Simulation summary

Fe2Pt2Ni (space group I4mm)
functional: DFT (LDA)
net magnetization: 1.29 Bohr magnetons per atom

CoNiO2 (space group R-3m), -1.2% equibiaxial strain in (0001)
functional: DFT-PBE
computed energy band gap: 0.00 eV

MnFePtNi9 (space group P4mm), +2% equibiaxial strain in (110)
functional: DFT-PBE
strain component in the direction normal to (110): -1.213 %

Hf3Si3N8 (space group R-3m)
functional: MACE-MPA-0 (machine-learned potential)
single-crystal elastic constant C44: 127.4 GPa
Voigt-Reuss-Hill Poisson ratio ν_VRH: 0.265
longitudinal sound speed in the polycrystalline material: 7.417 km s⁻¹
polycrystalline transverse sound velocity: 4.193 km s⁻¹
Debye temperature derived from elastic moduli: 625.2 K

Cd2MoSiO6 (space group Fm-3m)
functional: DFT-PBEsol
formation energy: -1.63 eV atom⁻¹

MgGeAs2 (space group Pna21)
functional: DFT-PBEsol
harmonic mean of the directional hole effective masses: 0.174 m_0

Y3Sc2InN6 (space group P3m1), -1% biaxial strain in the (0001) plane
functional: DFT-PBE
harmonic mean of the directional hole effective masses: 0.431 m_0
elastic strain energy: 3.416 meV/atom
⟨σ_∥⟩ (tension positive): -3.997 GPa

Ni (space group Fm-3m)
functional: DFT (LDA)
bulk elastic modulus: 251 GPa
measured: bulk modulus = 190 GPa (fcc)

Ru3Ni5Ge2Si2 (space group P3m1)
functional: PET-OMat-S (machine-learned potential)
bulk elastic modulus: 204 GPa

In2SeS (space group P-6m2)
functional: r2SCAN+rVV10
harmonic mean of the directional hole effective masses: 0.274 m_0

HfWSi (space group Ima2)
functional: PET-OMAD-S (machine-learned potential)
formation energy: -0.48 eV atom⁻¹

GeSn2N4 (space group Pm)
functional: DFT-PBE
remark: doubtful: it includes the strain energy of another functional's geometry
formation energy: 0.26 eV atom⁻¹

Mg2ZnO3 (space group P-3m1)
functional: revPBE+U+D4
remark: without LO-TO splitting
highest optical phonon frequency at Γ: 593 1/cm

cubic CsPbF3, -1% uniaxial strain parallel to [111]
functional: PBE+D3(BJ)
V/N: 23.3 Å^3/atom
measured: unstrained CsPbF3 (Pm-3m): volume = 22.12 Å³/atom (diffraction)

HfW3Se8 (space group P1)
functional: MACE-MPA-0 (machine-learned potential)
remark: without LO-TO splitting
highest optical phonon frequency at Γ: 228 1/cm

GeSi2O6 (space group C2)
functional: DFT-PBE
crystal density: 3.038 g/cm³
nearest-neighbor distance averaged over all atoms: 1.645 angstrom
unit-cell parameter a: 8.808 angstrom
lattice constant b: 5.005 angstrom
unit cell dimension c: 5.575 angstrom
interaxial angle β in the conventional cell: 90.68 deg

ZrSnS4 (space group C2/m)
functional: SCAN
computed minimum direct band gap: 0.685 eV

ZnBi2SnO6 (space group Cm)
functional: BLYP
remark: doubtful: it includes the strain energy of another functional's geometry
formation energy: -1.33 eV atom⁻¹

monoclinic RuP4
functional: DFT (r2SCAN)
V/N: 15.4 Å^3/atom
measured: RuP4 (P-1): volume = 15.44 Å³/atom (diffraction)

ZrWS4 (space group P2/m), at 0.5 GPa
functional: GFN1-xTB (tight binding)
remark: doubtful: it relaxed to a cell whose proportions differ from the given one's by over 8%
DOS within ~0.2 eV of E_F: 0.905 states/eV per atom

Co3Ni4Ge4 (space group P3m1), +1% equibiaxial strain in (11-20)
functional: AM05
DOS within ~0.4 eV of E_F: 0.847 states/eV per atom

Cd2Ag3In3 (space group P-6m2)
functional: PET-MAD-S 1.6 (machine-learned potential)
formation energy: 0.00 eV atom⁻¹

ε-Bi2O3 (space group Pccn)
functional: PBE+D3
V/N: 18.6 Å^3/atom
measured: volume = 17.62 Å³/atom (293 K, diffraction)

SrPbSn2O6 (space group P4/mmm)
functional: MACE-MPA-0 (machine-learned potential)
Hill shear modulus: 81.79 GPa
Hill Young's modulus E_H: 205.5 GPa
single-crystal elastic constant C11: 260.8 GPa
single-crystal elastic constant C12: 80.31 GPa
single-crystal elastic constant C13: 80.13 GPa
single-crystal elastic constant C33: 262.9 GPa

Al3Ga5N8 (space group Pmm2)
functional: rev-vdW-DF2
harmonic mean of the directional hole effective masses: 0.427 m_0

B2 CoAl, -1% equibiaxial strain in (001)
functional: CHGNet 0.3.0 (machine-learned potential)
V/N: 11.5 Å^3/atom

NiSO (space group R3m)
functional: DFT (LDA)
computed energy band gap: 0.00 eV

wurtzite ZnO (space group P63mc), -2.4% biaxial strain in the (0001) plane
functional: DFT-PBEsol
unit-cell parameter a: 3.152 angstrom
unit cell dimension c: 5.338 angstrom
crystal density: 5.883 g/cm³
nearest-neighbor distance averaged over all atoms: 1.954 angstrom
shortest O–X distance (X in the first shell): 1.954 angstrom
longest center-to-vertex distance in the O coordination polyhedron: 1.957 angstrom
measured: unstrained ZnO (wurtzite, P63mc): a = 3.25 Å (bulk); unstrained ZnO (zincite, P63mc): density = 5.606 g/cm³

B2NP (space group R3m)
functional: DFT (LDA)
Hill shear modulus: 198.0 GPa
Hill Young's modulus E_H: 460.1 GPa
single-crystal elastic constant C11: 467.5 GPa
single-crystal elastic constant C12: 89.59 GPa
single-crystal elastic constant C13: 77.74 GPa

ScNbCS (space group R3m)
functional: optB88-vdW
remark: doubtful: it includes the strain energy of another functional's geometry
formation energy: -1.27 eV atom⁻¹

Ag2CoSn (space group Pm), without spin polarization
functional: DFT (LDA)
computed energy band gap: 0.00 eV

CoNi3Si8 (space group Cmmm), +1.5% uniaxial strain parallel to [010]
functional: PET-MAD-S 1.6 (machine-learned potential)
V/N: 12.8 Å^3/atom